hexagonal Al3RhMg2 [P6_3/mmc, #194] by r²SCAN → calculated band gap 0.00 eV
monoclinic C7H8O2S2 [P2_1/c, #14] by r²SCAN+rVV10 → calculated band gap 2.70 eV
trigonal CrPtYO6 [P-31c, #163] by r²SCAN → calculated band gap 0.00 eV
tetragonal lanthanum fluorosulfide [P4/nmm, #129] by GW (G₀W₀@r²SCAN) → calculated band gap 3.06 eV; vs measured: optical gap = 2.8 eV (at an unstated temperature)